## chalcopyrite As₂GeZn, at the r2SCAN geometry
G0W0 and the Wannier-Mott model, for the lowest exciton, which may be dark or indirect results
remark: with the binding by the Wannier–Mott model
computed optical band gap: 1.02 eV
observed: band gap = 1.15 eV

## GeIn₂Li₂S₆ (space group Cc, No. 9)
optB88-vdW results
average volume per atom: 22.9 Å3/atom
observed: volume = 22.29 Å³/atom (296 K, diffraction)

## spinel Ga₂O₄Zn (space group Fd3̄m, No. 227)
DFT-LDA results
remark: the highest of several
longitudinal optical phonon frequency at the Γ point: 663 cm⁻¹

## β-BeI₂
SCAN results
average volume per atom: 35.0 Å3/atom
observed: volume = 33.01 Å³/atom (diffraction)

## B₃Cd₄GdO₁₀ (space group Cm, No. 8)
optB88-vdW results
average volume per atom: 12.2 Å3/atom
observed: volume = 12.04 Å³/atom (293 K, diffraction)

## cubic AlSb
LAK results
c33: 84.3 GPa
c44: 42.2 GPa
c66: 42.2 GPa
observed: C44 = 40.76 GPa (single crystal, 298 K)

## brucite (H₂MgO₂)
HSEsol results
c33: 70.8 GPa
c44: 28.9 GPa
c66: 62.9 GPa
observed: C33 = 46.3 GPa (brucite, trigonal, single crystal, 300 K, Brillouin scattering), C44 = 21.7 GPa (brucite, trigonal, single crystal, 300 K, Brillouin scattering)

## chalcopyrite As₂SnZn
r2SCAN+D4 results
bulk elastic modulus: 64 GPa

## γ'-CMo
DFT (PBE) results
formation energy from the elements: 0.09 eV atom⁻¹
observed: CMo (phase not stated): formation enthalpy = -28.5 kJ/mol (298.15 K)

## C15 YFe2 (space group Fd-3m)
revPBE+D3 results
average volume per atom: 15.3 Å3/atom

## CdSe₄SnTl₂ (space group I4̄2m, No. 121)
RPBE results
computed bandgap: 1.04 eV
observed: band gap = 1.39 eV (optical)

## η-Ni₃Ti (space group P6₃/mmc, No. 194)
PBE+D3 results
lattice parameter a: 5.042 Å
unit-cell edge length c: 8.228 Å
observed: a = 5.101, c = 8.307 Å (D0_24)

## ICl (space group P21/c)
BLYP results
remark: it relaxed far from the starting structure
computed bandgap: 1.90 eV

## PRe₂ (space group Pnma, No. 62)
B3LYP results
c33: 462 GPa
c44: 199 GPa
c66: 179 GPa

## Al₂Ca₃O₁₂Si₃ garnet
vdW-DF-cx results
longitudinal velocity of sound: 9.13 km/s
transverse acoustic velocity: 5.34 km/s
θ_Debye: 807 K
observed: longitudinal speed of sound = 9.31 km/s (grossular, 298 K, Voigt-Reuss-Hill average), transverse speed of sound = 5.43 km/s (grossular, 298 K, Voigt-Reuss-Hill average), Debye temperature = 819 K (298 K, from elastic constants)

## thiospinel CuRh₂S₄
PBE0 results
lattice parameter a: 9.796 Å
observed: a = 9.72 Å (spinel)

## face-centered cubic Pd
OFR2 results
lattice parameter a: 3.885 Å
observed: a = 3.888 Å (face-centred cubic, 300 K, x-ray diffraction)

## antifluorite Rb₂S (space group Fm3̄m, No. 225)
r2SCAN+D4 results
formation energy from the elements: -1.20 eV atom⁻¹
observed: formation enthalpy = -360.7 kJ/mol

## MnP-type CoP
PBEsol, at 300 K with vibrations, on the crystal relaxed again in that results
average volume per atom: 11.2 Å3/atom
observed: volume = 11.66 Å³/atom (diffraction)

## B2 ClTl, using the r2SCAN-rVV10 relaxed structure
G₀W₀@PBE results
computed bandgap: 3.32 eV
observed: band gap = 3.25 eV (CsCl structure, 4.2 K, indirect, X6+ to R6-)

## O₄WZn (space group P2/c, No. 13)
DFT (r2SCAN) results
c33: 302 GPa
c44: 67.2 GPa
c66: 27.6 GPa

## B20 PtAl (space group P213)
hybrid DFT (HSE06) results
lattice parameter a: 4.872 Å
observed: a = 4.864 Å (FeSi type (B20))

## spinel MnCr2S4 (space group Fd-3m)
RPBE results
formation energy from the elements: -0.71 eV atom⁻¹

## CrSi (space group P213)
SCAN results
formation energy from the elements: -0.17 eV atom⁻¹
observed: formation enthalpy = -15 kcal/mol, or -0.325 eV/atom (298 K)